Experimentally, BaTi2O5 (C2) has a band gap of 3.4 eV (single crystal, optical absorption edge). According to TASK, BaTi2O5 (C2, monoclinic) has a theoretical Eg of 2.97 eV. At the r2SCANh level, AcAuO2 (R-3m) shows a theoretical Eg of 3.41 eV. At the HSEsol level, BaAl4Se7 (Pc, monoclinic) shows a theoretical Eg of 3.36 eV. According to HSE06, SrCa2Sn3N6 (P-3m1, trigonal) has a theoretical Eg of 2.64 eV. At the HSE06 level, BaLa2PtO5 (P4/mbm, tetragonal) shows a theoretical Eg of 3.66 eV. According to HSE06, BeCl2 (I4_1/acd, tetragonal) has a theoretical Eg of 7.65 eV. According to HSE06, Bi2O(SeO4)2 (P-1) has a theoretical Eg of 4.65 eV. Experiment gives BaTeO3 (P21/m) a band gap of 3.7 eV (powder, diffuse reflectance). At the TASK level, BaTeO3 (R3m, rhombohedral) shows a theoretical Eg of 2.25 eV. Experimentally, Cu2S (phase not stated) has a band gap of 1.2 eV (0 K). At the HSE06 level, Cu2S (Pbcn) shows a theoretical Eg of 0.99 eV. In experiments on TiO2 (phase not stated), the band gap is 3.2 eV. According to HSE06, TiO2 (P-31m, trigonal) has a theoretical Eg of 3.41 eV. At the r2SCAN level, LiCaAsO4 (P31c, trigonal) shows a theoretical Eg of 4.80 eV. According to HSE06, Zn2Be11S12 (C2/c, monoclinic) has a theoretical Eg of 1.05 eV.